r²SCAN gives GaAlN2 (R3m) a lattice constant a of 3.135 Å and a lattice constant c of 15.36 Å.
HSE06@PBE predicts that a freestanding sheet of trigonal GaInSeTe (P3m1, #156) (N = 4 layers) (remark: doubtful) has an EA of 4.17 eV.
GGA-PBEsol gives the rhombohedral Co2TiHfSb2(11-20) surface (R3m, #160) (4.2 Å thick film) an average nearest-neighbour interatomic distance of 2.326 Å, a slab thickness d between the centres of the outermost atoms of 2.568 Å and a shortest interatomic distance of 2.112 Å.
Measurements on ZnTe (phase not stated) find an ionisation energy of 5.76 eV (photothreshold). TPSS predicts that the (11-20) surface of wurtzite ZnTe (P63mc) (8.7 Å film) has a VBM depth below vacuum of 5.43 eV.
Measurements on NbLiO3 (R3c) find an electron affinity of 1.5 eV. HSE06@PBE gives the ferroelectric NbLiO3(11-20) surface (R3c, #161) (10.3 Å thick film) an EA of 3.01 eV.
PET-OMAD-S (machine-learned potential) predicts that Zr substituting for Ta in L12 TaCo3 (Pm-3m) (1 in 8) has an energy of substitution of 0.35 eV.
Measurements on AlScO3 (Pnma) find a volume of 9.30 Å³/atom (283 K, diffraction). rigid-ion Morse (force field) predicts that rhombohedral AlScO3 (R3c, #161) has an average volume per atom of 10.0 Å³ per atom.
GGA-PBEsol gives the point defect Vac_In^{×} in cubic GaIn3N4 (P-43m, #215) (32-atom supercell) an average outward movement of the atoms coordinating the defect site of 0.175 Å and a largest displacement magnitude among host-lattice atoms of 0.181 Å.